Calculated properties

Calculations on PdPb₂ (I4/mcm) with DFT (PBEsol) yield a lattice constant a of 6.874 Å and a lattice constant c of 5.819 Å. Experimentally, PdPb2 (I4/mcm) has a = 6.84, c = 5.82 Å (CuAl2 type (C16)).
With SCAN, we obtain for NaInSe₂ (R-3m) a lattice constant a of 3.986 Å and a lattice constant c of 20.793 Å. Experiment gives it a = 3.972, c = 20.89 Å (powder, X-ray diffraction).
With BLYP, we obtain for Tl₄PbTe₃ (I4/mcm) a lattice constant a of 9.284 Å and a lattice constant c of 14.194 Å. In the lab, it shows a = 8.84, c = 13.06 Å (tetragonal).
Calculations on GaNb₄S₈ (F-43m) with r2SCANh yield a lattice constant a of 10.008 Å. Experimentally, GaNb4S8 (F-43m) has a = 9.985 Å (293 K, diffraction).
Calculations on o-SiP with SCAN yield a lattice constant a of 3.514 Å, a lattice constant b of 20.486 Å and a lattice constant c of 14.297 Å. In experiments on it, a = 3.526, b = 20.563, c = 13.666 Å (293 K, diffraction, on the paper's own axes).
With r2SCAN+D3, we obtain for Rb₂In₂(Te₄O₁₀)(TeO₃)₂ (P-1) a lattice constant a of 5.766 Å, a lattice constant b of 7.574 Å, a lattice constant c of 11.151 Å, a cell angle α of 79.54 degrees, a cell angle β of 89.34 degrees and a cell angle γ of 70.25 degrees.
With HSE06+D3, we obtain for Mo a lattice constant a of 3.099 Å. Experimentally, it has a = 3.147 Å (bcc, high-purity compact metal).
Calculations on hexagonal Ti₅Si₃ with r2SCAN+D3 yield a lattice constant a of 7.403 Å and a lattice constant c of 5.069 Å. When it is measured, a = 7.465 Å (hexagonal).
Calculations on orthorhombic Ta₃N₅ with r2SCAN meta-GGA yield a lattice constant a of 3.873 Å, a lattice constant b of 10.261 Å and a lattice constant c of 10.296 Å. In experiments on it, a = 3.886, b = 10.212, c = 10.262 Å (diffraction, on the paper's own axes).
With vdW-DF-cx, we obtain for Ba2B10O17 (P-1) a lattice constant a of 6.722 Å, a lattice constant b of 9.816 Å, a lattice constant c of 9.970 Å, a cell angle α of 77.28 degrees, a cell angle β of 83.44 degrees and a cell angle γ of 73.69 degrees.
Calculations on Na₂Ti₂As₂O (I4/mmm) with SCAN yield a lattice constant a of 4.053 Å and a lattice constant c of 15.138 Å. In the lab, it shows a = 4.07, c = 15.288 Å.
With PBE0, we obtain for C14 TiCr₂ (P6₃/mmc) a lattice constant a of 4.911 Å and a lattice constant c of 7.849 Å. Experimentally, it has a = 4.932, c = 7.961 Å (γ2, hexagonal high-temperature form, X-ray diffraction).